{"formula": "SiSe₂", "sg": "P3̄m1, #164", "case": "(0001)-plane biaxial strain: +0.75%", "xc": "HSE06+D3", "theoretical min. direct gap [eV]": 1.901, "directionally averaged hole effective mass (harmonic mean) [m0]": 0.357, "elastic strain energy [meV per atom]": 1.598, "average in-plane stress (tensile positive) [GPa]": 1.498}
{"formula": "GaAl₅P₅As", "sg": "P3m1, #156", "case": "under biaxial strain of -3.6% in the (0001) plane, other dimensions fixed", "xc": "sX-LDA", "theoretical min. direct gap [eV]": 2.445}
{"formula": "wurtzite CdSe", "sg": "P63mc", "case": "+2.4% uniaxial strain along [1-100], other dimensions held", "xc": "PBEsol", "theoretical min. direct gap [eV]": 0.464, "observed": "unstrained CdSe (α, P63mc): band gap 1.74 eV (298 K)"}
{"formula": "GeSc₂Se₄", "case": "2D sheet", "xc": "LDA", "theoretical min. direct gap [eV]": 0.762}
{"formula": "Mg2AgF5", "sg": "Cmcm", "xc": "PBE0-1/3", "theoretical min. direct gap [eV]": 6.053, "Voigt–Reuss–Hill shear modulus [GPa]": 30.77, "Young's modulus (Voigt–Reuss–Hill average) [GPa]": 81.08, "Poisson's ratio ν_H in the Hill approximation": 0.318, "isotropic aggregate V_P [km s⁻¹]": 5.258, "polycrystalline transverse sound velocity [km s⁻¹]": 2.718}
{"formula": "SbInO3", "sg": "Pnma", "xc": "HSE06", "theoretical min. direct gap [eV]": 3.038}
{"formula": "C₅H₅N₃O", "sg": "P1̄, #2", "case": "at a pressure of 6 GPa", "xc": "revPBE0", "theoretical min. direct gap [eV]": 4.280}
{"formula": "SnAs4Se7", "sg": "P-3m1", "case": "+2.4% uniaxial strain along [11-20], other dimensions held", "xc": "HSE06", "theoretical min. direct gap [eV]": 0.593}
{"formula": "Na₂SeCl₂Br₄", "sg": "I4/m, #87", "xc": "HSE06", "theoretical min. direct gap [eV]": 3.293, "directionally averaged hole effective mass (harmonic mean) [m0]": 1.898}
{"formula": "N", "sg": "P1̄, #2", "case": "under uniaxial strain of +0.75% in the [010] direction", "xc": "LDA", "theoretical min. direct gap [eV]": 6.711, "observed": "N2 (Pa-3): optical gap 8.5 eV (film, 6 K, VUV absorption)"}
{"formula": "lanthanum lead hafnium oxide La₂PbHfO₆", "sg": "R3, #146", "xc": "HSE06", "theoretical min. direct gap [eV]": 4.267, "median of the optical transition energies [eV]": 9.022}
{"formula": "H₅AsCl₂", "sg": "Imm2, #44", "xc": "DD-PBE0", "theoretical min. direct gap [eV]": 7.945}
{"formula": "lithium tin fluoride Li₂SnF₆", "sg": "P321, #150", "xc": "RS-DDH", "theoretical min. direct gap [eV]": 11.09}
{"formula": "Ga₂In₂Te₅Se", "sg": "P1, #1", "xc": "HSE06", "theoretical min. direct gap [eV]": 1.366, "directionally averaged hole effective mass (harmonic mean) [m0]": 0.282}
{"formula": "Se₂S", "sg": "P2₁, #4", "case": "at a pressure of 8 GPa", "xc": "DD-r2SCANH", "theoretical min. direct gap [eV]": 1.746}
{"formula": "copper mercury aluminum selenide CuHg₂AlSe₄", "sg": "Cm, #8", "case": "under uniaxial strain of -1% in the [001] direction", "xc": "HSE06", "theoretical min. direct gap [eV]": 0.649}
{"formula": "cesium calcium zinc sulfide Cs₂CaZn₂S₄", "sg": "C2/m, #12", "case": "at the lattice parameters of Cs₂CaCd₂S₄", "xc": "GW (G₀W₀@r2SCAN)", "theoretical min. direct gap [eV]": 4.014}
{"formula": "SnTeS₄", "sg": "P2/m, #10", "case": "under +4.5% shear between [100] and [010]", "xc": "GW (G₀W₀@r2SCAN)", "theoretical min. direct gap [eV]": 1.805}
{"formula": "magnesium niobium oxide Mg₃Nb₆O₁₁", "sg": "P3̄m1, #164", "xc": "evGW@r2SCAN", "theoretical min. direct gap [eV]": 1.942}
{"formula": "Sr2Sc2O5", "sg": "P4/mmm", "case": "-3% uniaxial strain along [100]", "xc": "r²SCAN", "theoretical min. direct gap [eV]": 2.511}
{"formula": "Sc₂SnTeSe₄", "sg": "P1, #1", "xc": "evGW0@r2SCAN", "theoretical min. direct gap [eV]": 2.278}
{"formula": "calcium hafnium zirconium sulfide Ca₄HfZr₃S₁₂", "sg": "Pm, #6", "xc": "HSE06", "theoretical min. direct gap [eV]": 1.520}
{"formula": "palmierite-type Ba₃Nb₂O₈", "sg": "R3̄m, #166", "xc": "HSE06", "theoretical min. direct gap [eV]": 6.252}
{"formula": "Hf₃ZrS₄Se₄", "sg": "P3̄m1, #164", "case": "at the lattice parameters of Hf₃TiS₄Se₄", "xc": "r2SCAN-L", "theoretical min. direct gap [eV]": 1.160}
{"formula": "Ti₂S₃Se", "sg": "Pm, #6", "xc": "HSE06+D3(BJ)", "remark": "doubtful", "theoretical min. direct gap [eV]": 0.533}
{"formula": "Na4K2I5Cl", "sg": "C2/m", "xc": "HSE06", "theoretical min. direct gap [eV]": 4.500, "directionally averaged hole effective mass (harmonic mean) [m0]": 0.986}
{"formula": "MgHgGe₂P₄", "sg": "I4̄, #82", "case": "under uniaxial strain of +2.4% in the [001] direction", "xc": "PBEsol", "theoretical min. direct gap [eV]": 0.964}
{"formula": "CaTiO3", "sg": "P4/mbm", "xc": "N12-SX", "theoretical min. direct gap [eV]": 3.732, "median of the optical transition energies [eV]": 7.850, "observed": "CaTiO3 (orthorhombic perovskite, Pnma): smallest direct gap 3.5 eV (Gamma-Gamma, approximate)"}
{"formula": "Ne", "sg": "Im3̄m, #229", "case": "at a pressure of 1.5 GPa", "xc": "TPSSh", "theoretical min. direct gap [eV]": 14.28, "observed": "Ne (Fm-3m) at ambient pressure: band gap 21.7 eV (exciton series limit in absorption and reflection)"}
{"formula": "C5H11NO2", "sg": "P21/c", "case": "at 4 GPa", "xc": "DD-PBE0", "theoretical min. direct gap [eV]": 9.532}
{"formula": "indium gallium aluminum arsenide InGa₄AlAs₆", "sg": "Pmm2, #25", "xc": "HSE06", "theoretical min. direct gap [eV]": 1.344, "median of the optical transition energies [eV]": 4.922}
{"formula": "indium gallium tungsten oxide InGaWO₆", "sg": "P3̄1c, #163", "xc": "r²SCAN", "theoretical min. direct gap [eV]": 3.192}